Calculated properties

compound & space group & measured & functional & remark & result \\
\hline
Pd$_3$Te$_8$ & R$\bar{3}$m & - & r²SCAN & - & theoretical E$_{gap}$ 0.00 eV \\
GaFeMn$_6$N$_2$ (111) & Fm$\bar{3}$m & - & r²SCAN & - & specific surface energy 1.81 J/m^2 \\
Ag2CdGeSe4 & I-4 & - & r²SCAN & - & magnetic moment per atom 0.00 Bohr magnetons per atom \\
ThAs & Fm$\bar{3}$m & volume = 26.62 Å³/atom (diffraction) & r2SCAN+rVV10 & - & volume 26.9 Å3/atom \\
BiLiCs$_2$F$_6$ & Fm$\bar{3}$m & - & r²SCAN & - & mass density 5.61 g/cc; E$_{compound}$ − E$_{competing}$ phases 32 meV/atom; cohesive energy E$_c$ 3.91 eV atom⁻¹ \\
Ca$_2$Cs$_2$TeO$_6$ & C2/m & - & r²SCAN & - & shear modulus 26 GPa; Young's modulus of elasticity 68 GPa \\
Ti$_2$Sc$_2$O$_7$ (210) & Fd$\bar{3}$m & - & r²SCAN & perhaps lowered by a distortion & specific surface energy 1.18 J/m^2 \\
Cu3Au-type Mn$_3$Ge & - & Mn3Ge (D0_22, I4/mmm): saturation moment per atom = 0.23 μB (298 K, composition Mn3.4Ge) & r²SCAN & - & magnetic moment per atom 0.00 Bohr magnetons per atom \\
CaAl9ZrO15(BO3) & P63/m & - & r²SCAN & - & bulk modulus B 219 GPa \\
barium monoferrite (Fe$_2$BaS$_4$) & - & - & r²SCAN & - & largest site-resolved magnetic moment 3.16 μB; saturation magnetisation μ_0M_s 0.00 T \\
Tl2Cr3Te6 & C2/m & - & r2SCAN+rVV10 & - & volume 29.8 Å3/atom \\
LiBaP$_3$O$_9$·3H$_2$O & P$\bar{1}$ & - & r2SCAN0 & - & theoretical E$_{gap}$ 8.48 eV \\
ordered In$_{0.75}$Al$_{0.25}$P (101) & I$\bar{4}$2m & - & r²SCAN & - & specific surface energy 1.03 J/m^2 \\
SnLa$_3$O$_6$ & R$\bar{3}$ & - & HSE & - & volume 17.4 Å3/atom \\
Pt$_3$Co$_8$ & C2/m & - & r²SCAN & - & shear modulus 86 GPa; Young's modulus of elasticity 227 GPa \\
InPd$_8$ (301) & I4/mmm & - & r²SCAN & - & specific surface energy 1.45 J/m^2 \\
Nb$_3$TiS$_6$ & P6$_3$22 & - & r2SCAN+rVV10 & the magnetic order is undecided & largest site-resolved magnetic moment 0.76 μB; saturation magnetisation μ_0M_s 0.07 T; absolute DOS spin polarization at E$_F$ 74 %; energy change from FM to the most stable non-FM ordering 2 meV per magnetic atom \\
Al$_2$BeSiN$_4$ & Pc & - & a learned potential, quasi-harmonic to first order, on a structure that the potential relaxed and DFT didn't & - & α$_L$ (directional avg., 300 K, ML potential) 3.1 10⁻⁶/K; linear thermal expansivity α averaged over 300–1000 K with a machine-learned force field 5.2 10⁻⁶/K; Grüneisen γ (300 K, ML potential) 0.83; MLIP-predicted isochoric thermal pressure coefficient at 300 K 2.03 MPa/K \\
Co$_4$Hf$_3$Ge$_2$Si$_2$ (011) & Immm & - & r²SCAN & - & work function φ 4.02 eV \\
Rh$_3$Mn$_3$ScP$_4$ & P$\bar{6}$m2 & - & r2SCAN+DMFT at 600 K with a fixed double counting & - & magnetic-ion share of the DMFT DOS at the gap edge where that share is smaller (0 if gapless or if a wide band sets the gap) 0.00 % \\
ZrSeS & P2$_1$/m & - & diffusion Monte Carlo on cohesion (with LDA's fixed nodes, against r2SCAN+rVV10) & - & ΔE$_{coh}$ (DMC − DFT) -0.09 eV atom⁻¹ \\
KGeP & P6$_3$mc & - & AFQMC on cohesion (against r2SCAN) & - & AFQMC correction to E$_{coh}$ 0.06 eV atom⁻¹ \\
CrCuTeO$_6$ & P4$_2$nm & - & r2SCAN+U & - & E$_{form}$ -1.35 eV atom⁻¹ \\
CuNaS$_2$ (11$\bar{1}$) & P2$_1$/c & - & r2SCAN+rVV10 & - & specific surface energy 0.47 J/m^2 \\
Ce2PbH2 & I4/mmm & - & r²SCAN & - & theoretical E$_{gap}$ 0.00 eV \\
Al$_8$Fe$_4$Zr & I4/mmm & - & r²SCAN & - & magnetic moment per atom 0.49 Bohr magnetons per atom \\
BaLaSn & I4/mmm & - & G0W0 from HSE06 with spin-orbit coupling & - & E$_{inv}$ (G0W0, negative for inverted bands) -0.03 eV; classification margin from one-shot GW 0.03 eV \\
PbNaRbO$_3$ & C2/c & - & HSEsol & - & theoretical E$_{gap}$ 2.78 eV \\
SrCaCl2F2 & P4/nmm & - & diffusion Monte Carlo on cohesion (with LDA's fixed nodes) & - & atomisation energy per atom calculated with diffusion QMC 4.86 eV atom⁻¹ \\
matlockite-type GdOCl & - & - & HSE & - & theoretical E$_{gap}$ 6.09 eV \\
Rb2InGe4As7 & Cm & - & r2SCAN+rVV10 & - & E$_{form}$ -0.26 eV atom⁻¹ \\
PdRhLaGe$_2$ & P4/nmm & - & the RPA on formation and cohesion (on r2SCAN's orbitals) & - & RPA formation energy -0.868 eV atom⁻¹ \\